Simulation summary

Sn2FeNbO6 (P4/mmm); r²SCAN (remark: doubtful: it includes the strain energy of another functional's geometry); formation energy -1.7 eV per atom
WMoO6 (P4cc), (001)-plane biaxial strain: -2.4%; MACE-MPA-0 (machine-learned potential); volume 14 Å³ per atom
Pd3Cu3Ge2 (R-3m), pressure: 4 GPa; r²SCAN; volume 13 Å³ per atom
Sr2ScNbO6 (I4/m), -1.5% uniaxial deformation along [100]; WC (remark: doubtful: the result may have an error that comes from the set-up or the analysis); mean electron effective mass 0.79 electron masses
Ba2ZrTiO6 (P4/mmm), P4/mmm starting geometry; MACE-MPA-0 (machine-learned potential); formation energy -3.3 eV per atom
inverse perovskite LiBaH3; PBEsol; bulk modulus 42 GPa
Ga2NP (R3m); r²SCAN; formation energy -0.3 eV per atom
V4Pd2AlBi (Cm); PBEsol; formation energy 0.0 eV per atom
Pb2HfSnO6 (I4/m), pressure: 8 GPa; PBE; calculated band gap 2.3 eV
Na2TaNbO6 (Fm-3m), uniaxial ε_[110] = +2%, ε⊥ = 0; HSE06@PBE; calculated band gap 3.7 eV
S (P3_221), (0001)-plane biaxial strain: -0.75%; PBEsol+D3 (remark: without LO-TO splitting); highest zone-center phonon frequency 489 cm⁻¹ [observed: unstrained S (Fddd): highest zone-centre phonon = 477 cm⁻¹ (the highest of the modes with A_g symmetry, below 20 K, by vibrational spectroscopy)]
TiTaNbRu3 (Amm2), (010)-plane biaxial strain: -1.2%; PET-OMAD-S (machine-learned potential); volume 15 Å³ per atom
In2AlBi3 (P3m1), with the lattice vectors of In2AlSb3; PBEsol; bulk modulus 57 GPa
MoS2, atomically thin sheet, uniaxial Δa/a0 = +0.5%, with a the shortest lattice vector; LDA (remark: without LO-TO splitting); highest zone-center phonon frequency 478 cm⁻¹
PtNiAl2 (P2_1), (010)-plane biaxial strain: +1.6%; PBE; volume 14 Å³ per atom
TiCu3O4 (P2/m), pressure: 1.5 GPa; PET-OMat-S (machine-learned potential); volume 12 Å³ per atom